Simulation summary

TiTaWMo (space group Pm, #6) by EAM (force field) -> lowest optical phonon at the zone centre (negative if imaginary) 94.25 cm⁻¹
Sc6CoO12 (space group R-3, #148) by SevenNet-l3i5 (machine-learned potential) -> lowest optical phonon at the zone centre (negative if imaginary) -224.9 cm⁻¹
HfZrLi2 (space group P4mm, #99) by PBEsol -> elastic constant C13 21.78 GPa, elastic constant C33 32.75 GPa, elastic constant C44 22.68 GPa, Poisson's ratio (Hill average) 0.240, longitudinal speed of sound in a polycrystal 3.285 km/s, transverse speed of sound in a polycrystal 1.921 km/s
NbRh2 (space group P63/mmc) by r2SCAN -> lattice constant a 4.392 Å, lattice constant c 5.435 Å, density 10.93 g/cm³, mean distance to the nearest neighbour 2.596 Å
LaPd4In2 (space group I4/mmm, #139) by r2SCAN+SOC -> volume 19.3 Å³/atom
monoclinic Ga2O3, uniaxially strained by +2% along [010] by PBE0 -> theoretical band gap 4.80 eV [observed: unstrained Ga2O3 (C2/m): band gap = 4.9 eV (bulk)]
Sr2Pd2Au2Si3Ge (space group C2, #5) by PET-OMat-S (machine-learned potential) -> formation energy -0.61 eV/atom
BaAg2GeS2Te2 (space group C2, #5) by PET-MAD-S 1.6 (machine-learned potential) (remark: without LO-TO splitting) -> highest zone-center phonon 364 cm-1
MgVO2 (space group C2/m, #12) by mBJ (remark: doubtful) -> hole mass (harmonic mean over directions) 3.748 m_e
ZrTiZnIn (space group P4mm) by r2SCAN -> resistivity from phonons at 300 K (in the basal plane) 39.27 μΩ cm, resistivity from phonons at 300 K (along c) 133.7 μΩ cm, electron-phonon coupling constant λ 0.555, electrons' mean free path at 300 K 3.282 nm
CsBi2F7 (space group Cmmm, #65) by optB88-vdW (remark: without LO-TO splitting) -> highest zone-center phonon 449 cm-1
ZnSiO3 (space group C2/m) by r2SCAN -> electron effective mass 0.35 m_e
BaPdCuGa (space group R3m, #160), (0001) biaxial strain, ε = +3% by PBEsol -> density of states within about 0.2 eV of the Fermi level 0.591 states/eV per atom, mean Fermi velocity 5.029 10⁵ m/s, energy relative to the unstrained cell 20.27 meV/atom, mean in-plane stress, positive in tension 4.573 GPa
ZrIr7 (space group Fm-3m, #225) by rVV10 -> volume 15.5 Å³/atom
Zr2TiNiSi4 (space group Pm, #6) by PBEsol -> resistivity at 300 K 71.6 μΩ cm
Ba2PtI (space group P2_1/m, #11) by PET-MAD-S 1.6 (machine-learned potential) -> elastic Debye temperature 132.7 K
BaSrAuGe (space group R3m, #160), using the BaSrCuGe cell parameters by HISS -> theoretical band gap 0.00 eV
TaAu2Cu (space group P4/mmm, #123) by EAM (force field) (remark: doubtful: it relaxed to a cell whose proportions differ from the given one's by over 8%) -> bulk modulus 123 GPa
wurtzite AlSb (space group P63mc), -0.75% biaxial strain in the (0001) plane by mBJ -> theoretical band gap 1.61 eV [observed: unstrained AlSb (F-43m): band gap = 1.58 eV (indirect)]
Mg2SnS3O (space group Cm, #8), [001], [010] shear strain component = +3.6% by PBEsol -> energy relative to the unstrained cell 1.412 meV/atom, shear stress 0.591 GPa
PtAl3 (space group P-3m1, #164) by r2SCAN -> resistivity from phonons at 300 K (in the basal plane) 8.887 μΩ cm, resistivity from phonons at 300 K (along c) 14.10 μΩ cm, electron-phonon coupling constant λ 0.461, electrons' mean free path at 300 K 11.38 nm
Hg3Pb2Se5 (space group R3m, #160) by r2SCAN (remark: doubtful: the gap is so narrow that the bands may be inverted) -> electron effective mass 0.06 m_e
wurtzite GaP (space group P6_3mc, #186), (11-20) biaxial strain, ε = -1.5% by DD-RSH-CAM -> theoretical smallest direct gap 2.076 eV [observed: GaP (P63mc): band gap = 2.19 eV (nanostructure, film, 10 K, photoluminescence excitation)]
CdI2-type CaI2 by rVV10 -> theoretical band gap 3.23 eV [observed: band gap = 6.0 eV]